{"formula": "alpha-plumbic oxide", "case": "at 6 GPa", "experiment": "PbO2 (β, P42/mnm) at ambient pressure: optical gap 1.7 eV", "xc": "r2SCAN meta-GGA", "theoretical bandgap energy [eV]": 0.00}
{"formula": "HfPdFeGa", "sg": "#119", "case": "+3.6% shear strain between [001] and [110]", "xc": "GGA-PBEsol", "theoretical bandgap energy [eV]": 0.00}
{"formula": "Rb₂GeClBr₃", "sg": "#71", "xc": "HSE06 hybrid DFT", "theoretical bandgap energy [eV]": 1.72}
{"formula": "Tl₂CdTe₂", "sg": "#11", "xc": "N12-SX", "theoretical bandgap energy [eV]": 0.49}
{"formula": "NbNi₅", "sg": "#216", "xc": "GGA-PBEsol", "theoretical bandgap energy [eV]": 0.00}
{"formula": "W₂RuNi", "sg": "#123", "xc": "SCAN", "theoretical bandgap energy [eV]": 0.00}
{"formula": "Eu4PdCuZn2", "sg": "P-6m2", "xc": "HSE06+D3(BJ)", "theoretical bandgap energy [eV]": 0.00}
{"formula": "tetraindium triselenide (In₄Se₃)", "sg": "#58", "experiment": "band gap 0.65 eV", "xc": "HSE06 hybrid DFT", "theoretical bandgap energy [eV]": 0.75}
{"formula": "HgWF6", "sg": "R-3m", "xc": "HSE06 hybrid DFT", "theoretical bandgap energy [eV]": 1.64}
{"formula": "NiCu₆Al", "sg": "#123", "xc": "GGA-PBEsol", "theoretical bandgap energy [eV]": 0.00}
{"formula": "ordered Ga₀.₆Al₀.₄As", "sg": "#119", "case": "+2% biaxial strain in the (001) plane, other dimensions held", "experiment": "Ga0.6Al0.4As (alloy, F-43m): band gap 1.92 eV (film, 296 K, band-edge photoluminescence peak energy, composition by AES)", "xc": "HSE06 hybrid DFT", "remark": "doubtful: the k-mesh, or the interpolation on it, may be too coarse", "theoretical bandgap energy [eV]": 1.46}
{"formula": "MgH2", "sg": "Pnma", "xc": "TPSSh", "theoretical bandgap energy [eV]": 3.00}
{"formula": "Sc2O2Se", "sg": "Immm", "xc": "PBE0", "theoretical bandgap energy [eV]": 3.84}
{"formula": "La₂RhNiB₂N₂", "sg": "#115", "xc": "HSE06 hybrid DFT", "theoretical bandgap energy [eV]": 0.00}
{"formula": "Ni₂Au₂In₅Bi", "sg": "#156", "xc": "HSE06 hybrid DFT", "remark": "doubtful: it relaxed to a cell whose proportions differ from the given one's by over 8%", "theoretical bandgap energy [eV]": 0.00}
{"formula": "TiMnO₃", "sg": "#161", "case": "-2.4% biaxial strain in the (0001) plane, other dimensions held", "xc": "DFT-LDA", "theoretical bandgap energy [eV]": 0.91}
{"formula": "B8P6SbAs", "sg": "Amm2", "case": "-2.4% uniaxial strain along [001]", "xc": "DD-RSH-CAM", "theoretical bandgap energy [eV]": 1.43}
{"formula": "La3AuO6", "sg": "P2/m", "xc": "HSE06 hybrid DFT", "theoretical bandgap energy [eV]": 3.32}
{"formula": "SrPb₅Te₆", "sg": "#12", "case": "+3% biaxial strain in the (001) plane", "xc": "revPBE0", "theoretical bandgap energy [eV]": 2.00}
{"formula": "Be2SnGeAs4", "sg": "I-4", "xc": "GGA-PBEsol", "theoretical bandgap energy [eV]": 0.55}
{"formula": "Ca₃MgS₄", "sg": "#65", "xc": "r2SCAN meta-GGA", "theoretical bandgap energy [eV]": 2.97}
{"formula": "Sc4SSeTe4", "sg": "Cm", "xc": "r²SCAN+rVV10", "theoretical bandgap energy [eV]": 0.87}
{"formula": "CuInSnTeSe3", "sg": "P1", "case": "+2.4% uniaxial strain along [010]", "xc": "TPSSh", "theoretical bandgap energy [eV]": 1.03}
{"formula": "C₁₆H₁₀ZnN₄O₂", "sg": "#2", "case": "+2.4% uniaxial strain along [100], other dimensions held", "xc": "r²SCAN+D3(BJ)", "theoretical bandgap energy [eV]": 2.69}
{"formula": "bismuth trioxide (Bi₂O₃)", "sg": "#160", "experiment": "Bi2O3 (δ): band gap 2.75 eV (indirect)", "xc": "r²SCAN+rVV10", "theoretical bandgap energy [eV]": 2.57}
{"formula": "Zr₃V₂C₃N₂", "sg": "#139", "xc": "HSE06 hybrid DFT", "theoretical bandgap energy [eV]": 0.00}
{"formula": "dicobalt boride (Co₂B)", "sg": "#62", "experiment": "Co2B (I4/mcm): band gap 0 eV (a metal, no gap)", "xc": "OFR2", "theoretical bandgap energy [eV]": 0.00}
{"formula": "BaSr₂FeO₅", "sg": "#71", "case": "no spin", "xc": "WC", "theoretical bandgap energy [eV]": 0.00}
{"formula": "ordered Hg₀.₆Zn₀.₄S", "sg": "#119", "case": "+0.5% uniaxial strain along [001]", "xc": "HSE06 hybrid DFT", "theoretical bandgap energy [eV]": 1.27}
{"formula": "YPdAu₄", "sg": "#160", "xc": "GGA-PBEsol", "theoretical bandgap energy [eV]": 0.00}
{"formula": "Cs₃Rb₂CuBiSb", "sg": "#160", "case": "at 6 GPa", "xc": "BEEF-vdW", "theoretical bandgap energy [eV]": 1.15}
{"formula": "LaBiAl₂O₆", "sg": "#164", "case": "on the lattice of LaYAl2O6", "xc": "evGW0@r²SCAN", "theoretical bandgap energy [eV]": 3.59}